DFT results

1. strontium gold nitride (Sr8AuN4) in R-3m, +3.6% shear, axes [11-20] and [0001]: r2SCAN meta-GGA near-Fermi-level density of states (DOS, window half-width ≈ 0.4 eV) 0.239 states/eV per atom, energy difference ΔE with respect to the unstrained lattice 1.016 meV/atom, shear stress component 0.303 GPa
2. TlPtPO6 in P312: HSE06 hybrid DFT calculated Eg^dir 2.399 eV
3. intermetallic Ba4Pd2Au in R-3m: vdW-DF-C09 near-Fermi-level density of states (DOS, window half-width ≈ 0.2 eV) 0.548 states/eV per atom
4. NiCo3 in P4/nmm: PET-OMat-S (machine-learned potential) enthalpy of formation 0.01 eV/atom
5. intermetallic Ag5In2 in Cccm: DFT (PBEsol) cell volume per atom 18.6 Å3/atom
6. Si2H8NO2P in P21/c: r2SCAN+D3(BJ) (remark: doubtful: it relaxed to a cell whose proportions differ from the given one's by over 8%) cell volume per atom 11.4 Å3/atom
7. BaCuPS4 in I-4: HSE06 hybrid DFT cell volume per atom 26.7 Å3/atom
8. In5Bi3S3 in Pmm2: r2SCAN meta-GGA theoretical density 5.534 g/cm3, nearest-neighbor distance averaged over all atoms 2.612 Å, a 4.458 Å, lattice parameter b 13.38 Å, c-axis lattice parameter 6.526 Å, ⟨dNN⟩ (Bi site, 4-fold coordination) 2.887 Å
9. barium lead bromide (BaPbBr) in R-3m: rev-vdW-DF2 cell volume per atom 37.4 Å3/atom
10. K5AgO2Po in P4/mmm: HISS calculated energy gap 2.73 eV
11. Zr4ZnC2Bi in P-6m2: MACE-MPA-0 (machine-learned potential) lowest zone-centre optic mode frequency (negative when imaginary) 49.47 cm⁻¹
12. sodium palladium chloride (Na2PdCl6) in R-3: optB88-vdW calculated energy gap 1.42 eV
13. intermetallic EuPtAl2 in Cmcm: HSEsol net magnetic moment μ 1.81 μB per atom
14. zirconium platinum tin selenide (ZrPtSnSe6) in P3m1: r2SCAN+rVV10 cell volume per atom 24.5 Å3/atom
15. intermetallic MgSc2Fe in P4/mmm, +1% biaxial strain parallel to (001): TM (remark: doubtful) Fermi-surface average of vF 3.172 10⁵ m/s
16. intermetallic MnFe5Pt2 in I4/mmm, constrained to the MnFe5Co2 lattice: DFT (PBEsol) near-Fermi-level density of states (DOS, window half-width ≈ 0.2 eV) 1.390 states/eV per atom, spin polarisation in the vicinity of the Fermi level -15.64 %, maximum site-projected spin moment 2.296 Bohr magnetons, MCA energy (positive for easy-axis anisotropy) -0.043 meV/atom, Ku -0.637 MJ/m³, orbital contribution to the magnetic moment of the most magnetic element 0.052 Bohr magnetons
17. PtRh5Al6 in Cmmm: PET-OMat-S (machine-learned potential) bulk elastic modulus 188 GPa
18. Y3ScGa4O12 in Pm: r2SCAN meta-GGA cell volume per atom 10.7 Å3/atom
19. Sr2NiWO6 in I4/m: vdW-DF-cx calculated energy gap 0.79 eV [experimental value: band gap = 3.17 eV (powder, diffuse reflectance)]
20. C10H4Br2N4S4 in P21/c: rVV10 cell volume per atom 14.9 Å3/atom [experimental value: volume = 15.41 Å³/atom (296 K, diffraction)]
21. silver scandium aluminum selenide (AgSc4AlSe8) in P-42m, -2.4% uniaxial strain parallel to [100]: DFT (PBEsol) cell volume per atom 27.4 Å3/atom
22. intermetallic Ti5Al3 in I4/mcm: GAM (remark: doubtful: the average over energy may be far from the value at the Fermi level itself, and can even change the other way) near-Fermi-level density of states (DOS, window half-width ≈ 0.4 eV) 1.192 states/eV per atom
23. Ca4As2HBr in R-3m: PET-OMat-S+D3(BJ) (machine-learned potential) c44 26.38 GPa, Hill-averaged Poisson ratio 0.271, polycrystalline P-wave velocity 4.184 km/s, vt (polycrystal) 2.345 km/s, Debye temperature from elastic wave velocities 269.0 K
24. intermetallic NbPt3 in Pmmn, +0.5% biaxial strain parallel to (001): r2SCAN meta-GGA largest Pt–ligand distance in the first coordination shell 2.842 Å, strain perpendicular to the (001) plane -0.429 %
25. Ga3B3As4Sb2 in P3m1: HSE06 hybrid DFT calculated energy gap 0.60 eV
26. intermetallic Au2AgSn4 in R-3m, at 4.5 GPa: AM05 near-Fermi-level density of states (DOS, window half-width ≈ 0.2 eV) 0.389 states/eV per atom
27. beryllium mercury telluride (BeHg3Te4) in I-42m: DFT (PBEsol) a 6.276 Å, c-axis lattice parameter 12.49 Å, theoretical density 7.570 g/cm3, nearest-neighbor distance averaged over all atoms 2.582 Å
28. InBi4Se7 in P-3m1, +1% biaxial strain in the (0001) plane: rVV10 energy difference ΔE with respect to the unstrained lattice 1.035 meV/atom, direction-averaged in-plane stress σip (positive for tension) 0.617 GPa
29. Hf2FeIr2NiAl2 in P-4m2: DFT-LDA calculated energy gap 0.00 eV
30. Pb3CdS2Se2 in R-3m: r2SCAN-L (remark: doubtful: it includes the strain energy of another functional's geometry) enthalpy of formation -0.67 eV/atom
31. PbH3Cl in Cmc21, at 1 GPa: rev-vdW-DF2 electron effective mass 0.35 mₑ
32. C2H12Ga2N2 in P21/c, at 2 GPa: HSE06+D3 a 4.844 Å, lattice parameter b 6.948 Å, c-axis lattice parameter 9.956 Å, theoretical density 2.235 g/cm3, nearest-neighbor distance averaged over all atoms 1.226 Å, shortest N nearest-neighbour distance 1.019 Å